Simulation summary

GW (G₀W₀@PBE) predicts that w-boron nitride (-2.4% biaxial strain in the (0001) plane) has a calculated band gap of 6.51 eV. Experiment gives unstrained BN (h-BN, P63/mmc) a band gap of 5.9 eV (approximate). HSE06@PBE gives ZrO2 (P42/nmc) (+2% uniaxial strain along [100]) a calculated band gap of 6.01 eV. Experiment gives unstrained ZrO2 (tetragonal, P42/nmc) a band gap of 5.8 eV. HSE06@PBE gives ordered Hf₀.₅Zr₀.₅GeO₄ (No. 89) (+1.2% biaxial strain in the (001) plane) a calculated band gap of 5.68 eV. r2SCAN predicts that V₆SbN₂ (No. 149) has a calculated band gap of 0.00 eV. PBEsol gives HfSSe (Pm) (-1.5% biaxial strain in the (001) plane) a calculated band gap of 0.00 eV. PBE predicts that ordered Ta₀.₅Nb₀.₅WSe₄ (No. 187) (-1.5% uniaxial strain along [11-20]) has a calculated band gap of 0.00 eV. HSE06 gives demicheleite-(Cl) (bismuth thiochloride) a calculated band gap of 2.58 eV. Measurements on it find a band gap of 1.89 eV (experimental value quoted from Springer Materials). PBEsol predicts that CaZn₃O₄ (No. 121) has a calculated band gap of 1.45 eV.